First-principles data

At the r²SCAN level, TaNbO₅(010) (P2₁/m) (3.8 Å film) shows an ionization potential (IP) of 7.03 eV.
At the DFT-LDA level, a S-on-Se substitution in pyrite-type PdSe₂ (1 in 16) (remark: doubtful: it includes the strain energy of another functional's geometry) shows a substitution energy of -0.04 eV.
At the DFT-LDA level, a slab model of the (110) surface of PtNi₂ (about 8 Å thick ({100} on the underlying cubic axes), with Au for the outermost Pt) shows a magnetization M of 0.46 μB/atom.
At the r2SCAN+rVV10 level, a Cl-on-S substitution in shandite-type Rh₃Pb₂S₂ (1 in 8) (remark: doubtful: it includes the strain energy of another functional's geometry) shows a substitution energy of 0.44 eV.
According to GGA-PBE, FeB(001) (Cmcm) (8.9 Å film) has a magnetization M of 0.65 μB/atom.
According to DFT-LDA, GaSn (P63/mmc) (remark: doubtful: it includes the strain energy of another functional's geometry) has a formation enthalpy of 0.07 eV/atom.
At the GGA-PBE level, TiCu₂Al(110) (P4mm) (10.3 Å film) shows a density of states within about 0.2 eV of the Fermi energy of 0.759 states/eV per atom.
At the GGA-PBE level, a slab model of the (100) surface of Ti₂WSi₆ (about 8 Å thick ({001} on the underlying tetragonal axes)) shows a WF of 4.18 eV.
According to r2SCAN+rVV10, Pb substituting for Cd in hcp Cd (P63/mmc) (under +2% of biaxial strain in the (0001) plane, 1 in 36) has a density of states within about 0.4 eV of the Fermi energy of 0.368 states/eV per atom.
According to GGA-PBE, the (001) surface of CsGaS2-mC16 (C2/c) (5.5 Å film) has an ionization potential (IP) of 4.97 eV.
According to r²SCAN, ZrTiSi₂(010) (P2₁/m) (7.4 Å film) has a density of states within about 0.2 eV of the Fermi energy of 0.516 states/eV per atom.
At the optB88-vdW level, the (001) surface of rock-salt ZrC (Fm-3m) (14.1 Å film) shows a density of states within about 0.2 eV of the Fermi energy of 0.163 states/eV per atom.
According to r²SCAN, a neutral vacancy on the Ge sublattice in Ge₃Si₃N₈ (P6̄) (28-atom cell) has a net spin magnetic moment per cell of 4 μ_B.
According to rSCAN, t-HfO₂(101) (11.7 Å film) has an ionization potential (IP) of 7.17 eV.
According to GGA-PBEsol, HfWN₂ (P6̄m2) (remark: without LO-TO splitting) has a highest phonon wavenumber at q = 0 (without LO–TO splitting) of 600 1/cm.
At the LAK level, GaAl₂PAs₂(100) (Imm2) (8.0 Å film) (remark: doubtful: it includes the strain energy of another functional's geometry) shows a surface energy γ of 0.87 J/m².
According to SevenNet-l3i5 (machine-learned potential), Lu₄MgHgS₈ (F4̄3m) has a G_VRH of 23.83 GPa, an E_VRH of 63.75 GPa, a highest Gamma-point phonon wavenumber of the calculated cell of 343.2 1/cm, an alloy formation enthalpy from the Fd3̄m parent compounds Lu₂HgS₄ and Lu₂MgS₄ of 1.294 meV per atom, a VRH Poisson's ratio of 0.338 and a longitudinal wave velocity of the polycrystalline aggregate of 4.100 km/s.
According to HSE, SnBiSbTe₄ (R3m) has a computed largest energy gap near the Fermi level of 0.499 eV and a computed E_gap (HOMO-LUMO) of 0.499 eV.
At the HSE06@PBE level, SiGe(112̄0) (R3̄m) (7.9 Å film, hydrogen-capped) shows an ionization potential (IP) of 4.93 eV.
At the GGA-PBE level, PtCu₃(111) (Pm3̄m) (4.3 Å film) (remark: doubtful) shows a density of states within about 0.2 eV of the Fermi energy of 0.459 states/eV per atom.
According to r²SCAN, Ga4SbP3 (P-43m) has an atomic volume of 22.2 Å³/atom.
At the GGA-PBEsol level, In₂GaAsP₂ (Cc) shows an average bond length from Ga to its 4 closest atoms of 2.386 Å and an average bond length from In to its 4 closest atoms of 2.576 Å.
According to GGA-PBEsol, zinc-blende BP(110) (F4̄3m) (16.1 Å film) has an ionization potential (IP) of 5.50 eV.
According to GGA-PBE, Cd₁₀Se₈TeS (C222) has an average bond length from S to its 4 closest atoms of 2.592 Å.
At the HSEsol level, hieratite (K₂SiF₆) shows a computed band gap of 9.85 eV. As measured, K2SiF6 (Fm-3m) has an optical gap of 9.6 eV (powder, 7.3 K, exciton peak in synchrotron VUV luminescence excitation spectrum).
According to HSE06@PBE, H₄MgCdO₄ (C2/m) has a computed band gap of 4.07 eV.
According to DFT-LDA, a neutral O vacancy (next to 1 Ge) in Hf2GeSiO8 (C2) (24-atom cell, from the pure elements) (remark: doubtful: it includes the strain energy of another functional's geometry) has an energy of formation of 4.46 eV.
At the GGA-PBE level, TiGeSi(110) (F222) (8.4 Å film) shows a WF of 4.01 eV.
At the r²SCAN level, PaSb₂(100) (P4/nmm) (4.3 Å film) shows an average distance from each atom to its closest neighbor of 3.045 Å, a distance between the top and bottom atomic planes of the slab of 3.328 Å and a minimum interatomic distance of 2.992 Å.
According to r²SCAN, YAl₂N₃(101̄0) (P3̄m1) (13.4 Å film) has a CBM depth below vacuum of 1.69 eV.
At the PBE+D3(BJ) level, an ultrathin sheet of BiSbSeTe₂ (R3m) (2 layers) shows an average distance from each atom to its closest neighbor of 3.013 Å, a thickness t measured between outermost atomic centres of 17.06 Å and a mean spacing of neighbouring layers of 9.901 Å.
At the DFT-LDA level, the (11-20) surface of NbSi2C3 (P3m1) (7.9 Å film) shows a density of states within about 0.2 eV of the Fermi energy of 0.261 states/eV per atom.